Within r2SCAN, ScAsS (P4/nmm) is found to have a mean atomic volume of 18.2 A^3/atom.
Within WC, Mn4ZrFe5 (P4/mmm) (at p = 6 GPa) is found to have a calculated band gap of 0.00 eV.
C6H4ClN3 (P-1) was studied in rVV10, where its mean atomic volume equals 10.4 A^3/atom. As measured, C6H4ClN3 (P-1) has a volume of 10.63 Å³/atom (100 K, diffraction).
Within PBEsol, Rb2AgCuTe2 (P-6m2) (remark: without LO-TO splitting) is found to have a highest Γ-point phonon frequency of 175 cm^-1.
Ag5FI4 (I4/mmm) was studied in WC, where its E_form equals -0.44 eV per atom.
CdO (Pm-3m) (at 12 GPa) was studied in r2SCAN, where its mean density of states in a window of roughly ±0.2 eV centred on E_F equals 0.204 states/eV per atom and its average v_F equals 1.543 10⁵ m/s.
Within PBEsol, V2NbB4 (Immm) is found to have a mean density of states in a window of roughly ±0.2 eV centred on E_F of 0.393 states/eV per atom.
Within LDA, skippenite (Bi2Se2Te) (R-3m) (ε_[0001] = +2.4%, uniaxial) is found to have an electron band mass of 0.13 m₀.
Within BEEF-vdW, GdZn2Ge2 (I4/mmm) is found to have a mean density of states in a window of roughly ±0.2 eV centred on E_F of 0.399 states/eV per atom, a spin polarisation near the Fermi level of -22.16 % and a max. atomic spin moment m_s of 6.708 μ_B.
PbZn5Se6 (P3m1) was studied in HSE06@PBE, where its calculated smallest valence-to-conduction band gap at the same k-point equals 1.803 eV.
AtBr2Cl (Cmc21) was studied in LDA (remark: doubtful: it relaxed to a cell whose proportions differ from the given one's by over 8%), where its mean atomic volume equals 30.9 A^3/atom.
Within HSE06, Ba3N (Cmme) is found to have a minimum optical phonon frequency ω_min at the Γ point (imaginary modes negative) of -39.68 cm^-1.
MoP2 (Cmc21) was studied in r2SCAN, where its d_max from P to its first coordination shell equals 2.160 Å.
Within GFN1-xTB (tight binding), Ge10SiC (Cm) (at p = 2 GPa) is found to have a mean atomic volume of 21.5 A^3/atom.
Ti2V2C3N (R-3m) was studied in HISS, where its calculated band gap equals 0.00 eV.
Within MACE-MPA-0 (machine-learned potential), PbHgZn2Te2Se2 (P1) is found to have a minimum optical phonon frequency ω_min at the Γ point (imaginary modes negative) of 27.16 cm^-1.
KCd4Bi3 (P4/mmm) was studied in PBEsol, where its minimum optical phonon frequency ω_min at the Γ point (imaginary modes negative) equals -32.64 cm^-1, its reflectance R at λ = 589 nm equals 53.22 %, its refractive index at a wavelength of 589 nm equals 3.801, its optical extinction coefficient at a wavelength of 589 nm equals 3.074, its refractive index at a wavelength of 193 nm equals 0.515 and its optical extinction coefficient at a wavelength of 193 nm equals 1.692.
C10H4F3NO2S (P21/c) was studied in r2SCAN+D3(BJ) (remark: without LO-TO splitting), where its highest Γ-point phonon frequency equals 3266 cm^-1.
Within r2SCAN+D3(BJ), C7H13ClN2O5 (P21/c) is found to have an electron band mass of 3.64 m₀.
Ge3Sc2Se2Te4 (R3m) was studied in rev-vdW-DF2, where its calculated band gap equals 0.00 eV.
Within MACE-MPA-0 (machine-learned potential), Pb3SnSe4 (C2/m) is found to have an E_form of -0.54 eV per atom.
Within r2SCAN, BiInF6 (P3) is found to have an E_form of -2.66 eV per atom.
Within PET-OMat-S (machine-learned potential), Nb2MoNi (Fm-3m) (on the lattice of Nb2MoRu) is found to have a polycrystalline longitudinal sound velocity of 5.052 km s⁻¹, an isotropic aggregate V_S of 2.277 km s⁻¹ and a θ_D from elastic constants of 300.7 K.
Within BLYP, manganese aluminum (P4/mmm) is found to have a magnetization M of 1.12 Bohr magnetons per atom.
Pt2Au3 (R-3m) (at p = 2 GPa) was studied in SCAN, where its mean density of states in a window of roughly ±0.2 eV centred on E_F equals 0.439 states/eV per atom.
Within rev-vdW-DF2, SnS2 (P21/c) is found to have a mean atomic volume of 27.1 A^3/atom.
Within HSE06, Sn2Cd3Se3Te2 (R3m) is found to have a calculated band gap of 1.19 eV.
Within optB88-vdW, Sc6AlGaO (I-4m2) is found to have a mean density of states in a window of roughly ±0.4 eV centred on E_F of 1.011 states/eV per atom.
Within HSE06, CaZrP2O8 (C2/m) is found to have a calculated smallest valence-to-conduction band gap at the same k-point of 5.656 eV.
BiInSb2Te6 (C2) (ordered, space group Imm2, 42% unlike pairs) was studied in LDA, where its mean density of states in a window of roughly ±0.4 eV centred on E_F equals 0.444 states/eV per atom.
Ru3Ag2Co7 (P3m1) was studied in r2SCAN, where its magnetization M equals 1.08 Bohr magnetons per atom.
Within MGGAC, Co3AuN (P-4m2) (remark: not the ground state; doubtful: the average over energy may be far from the value at the Fermi level itself, and can even change the other way) is found to have a mean density of states in a window of roughly ±0.4 eV centred on E_F of 0.903 states/eV per atom.